Computed values

SevenNet-0 (machine-learned potential) predicts that a neutral missing Hf atom (v(Hf)) in ordered Hf₀.₅Ti₀.₅O₂ in P2₁, no. 4 (24-atom supercell, elemental reference states) has a formation energy of 15.6 eV. DFT-PBE gives neutral antisite In on the Al sublattice (In(Al)) (site 3 of 3) in Al₃Ga₂InN₆ in Cm, no. 8 (36-atom supercell, elemental reference states) a formation energy of 3.4 eV. SevenNet-l3i5 (machine-learned potential) gives a neutral missing Ti atom (v(Ti)) (site 1 of 2) in BST50 in Cm, no. 8 (30-atom supercell, elemental reference states) a formation energy of 13.9 eV. DFT-PBEsol predicts that neutral H at an interstitial site (Hᵢ) in A7 antimony (32-atom supercell, elemental reference states) has a formation energy of 1.0 eV. DFT-PBEsol predicts that neutral antisite Co on the Si sublattice (Co(Si)) (next to 4 Co) in Co₃NiSi₈ in Cmmm, no. 65 (supercell size: 24 atoms) has a mean outward shift of the defect site's first shell of neighbours of -0.005 Å and a largest shift of a host atom of 0.023 Å. r2SCAN+SOC predicts that the (110) surface of TaC in F-43m (6.8 Å film) has an ionization energy of 4.3 eV. PBE+U gives Hf2TiSiO8 in I-4m2 a computed band gap of 4.1 eV. DFT-PBE gives TaNbN2 in P-6m2 a shear modulus (Hill average) of 228.6 GPa, a Young's modulus (Hill average) of 556.1 GPa, an elastic constant C11 of 603.6 GPa, an elastic constant C12 of 200.8 GPa, an elastic constant C13 of 138.2 GPa and an elastic constant C33 of 786.9 GPa. Experiment gives SiO2 (P3121) a volume of 12.56 Å³/atom (298 K, diffraction). DFT (r2SCAN) predicts that low quartz (silica) has a volume of 13 Å³/atom. DFT-PBEsol predicts that neutral antisite Ru on the Y sublattice (Ru(Y)) in Ru₃YB₂ in P6/mmm, no. 191 (supercell size: 36 atoms) has a density of states within about 0.4 eV of the Fermi level of 0.651 states/eV per atom. PBE+D4 predicts that a neutral missing As atom (v(As)) (next to 4 Ga) in AlGa₅As₆ in C222, no. 21 (24-atom supercell, elemental reference states) (remark: doubtful: it includes the strain energy of another functional's geometry) has a formation energy of 3.3 eV. DFT-PBE predicts that Rb at a substitutional site (Rb(Cs)) in cesium in P6₃/mmc, no. 194 (site fraction 1/36) has a density of states within about 0.4 eV of the Fermi level of 1.216 states/eV per atom.